DFT results

According to rSCAN, a neutral Ge vacancy in GeSi2N4 in Imma (28-atom cell) has a M_tot per cell of 4 μ_B and a largest local spin magnetic moment μ_spin of 0.448 μ_B.
At the DFT-PBE level, the (110) face of Cs2SiF6 in Fm-3m (9.4 Å slab) shows a surface energy σ of 0.2 J m-2.
At the MACE-MPA-0 (machine-learned potential) level, the (110) face of EuS in Fm-3m (6.1 Å slab) shows a surface energy σ of 0.9 J m-2.
At the DFT-PBE level, the (010) face of MgSn2O3 in P2_1/m (4.0 Å slab) shows an avg. NN distance rNN of 2.056 Å, a film thickness (nucleus to nucleus) of 2.580 Å and a closest atom–atom distance of 1.970 Å.
At the MS2 level, ordered W0.5Mo0.5Ge0.5Si1.5 in P4mm shows an average DOS within approximately ±0.4 eV of the Fermi level of 0.135 states/eV per atom.
According to DFT-PBE, a neutral missing boron atom (v(B)) in calcite-type GaBO3 in R-3c (40 atoms per supercell, pure elements as reference) (remark: doubtful: it includes the strain energy of another functional's geometry) has a formation energy of 10.2 eV.
According to WC, silver on the gold site (Ag(Au)) in Mg5Au in R32 (substitution level 1/4) (remark: doubtful) has an average DOS within approximately ±0.4 eV of the Fermi level of 0.343 states/eV per atom.
According to DFT (r2SCAN), a neutral missing silicon atom (v(Si)) (next to 1 Ge, 1 Mo, 4 Si and 4 W) in W2MoGeSi5 in Cm (27 atoms per supercell) has an average DOS within approximately ±0.4 eV of the Fermi level of 0.349 states/eV per atom.
At the DFT (LDA) level, a neutral B interstitial in NaGa4 in I4/mmm (25-atom cell) shows an average DOS within approximately ±0.4 eV of the Fermi level of 0.278 states/eV per atom.
At the optB88-vdW level, the neutral lithium interstitial (Li(i)) in Sc3In4GaBAl3N12 in P3 (24 atoms per supercell, pure elements as reference) (remark: doubtful: it includes the strain energy of another functional's geometry) shows a formation energy of 1.1 eV.
At the DFT-PBEsol level, the (11-20) surface of ScVNO in R3m (6.0 Å film) (remark: doubtful) shows a calculated bandgap of 0.0 eV.
At the DFT (LDA) level, cubic ZnS shows a relative permittivity εr (electronic contribution, averaged over directions) of 6.123, a mean long-wavelength refractive index of 2.474 and a birefringence (ne − no) of 0.000. Experiment gives ZnS (F-43m) an electronic permittivity of 5.13 and a refractive index of 2.368 (sphalerite, visible). Experiment gives ZnS (wurtzite, P63mc) a size of the birefringence of 0.004 (single crystal, at 1400 nm).
According to DFT-PBEsol, CuAl3 in Pm-3m has a mean atomic volume of 15 A^3/atom.
According to optB88-vdW, the (110) face of CoPd in Pmmm (6.4 Å slab) (remark: doubtful: it includes the strain energy of another functional's geometry) has a surface energy σ of 1.8 J m-2.
According to DFT-PBEsol, a (001) film of Ru (about 9 Å thick) has a vacuum work function of 5.0 eV.
At the DFT (LDA) level, a neutral N vacancy (next to 1 Ga and 3 In) in In3AlGa2N6 in P31m (36-atom cell) shows an average outward displacement of the defect's nearest neighbors of -0.095 Å and a maximum displacement of a host atom from its unrelaxed position of 0.178 Å.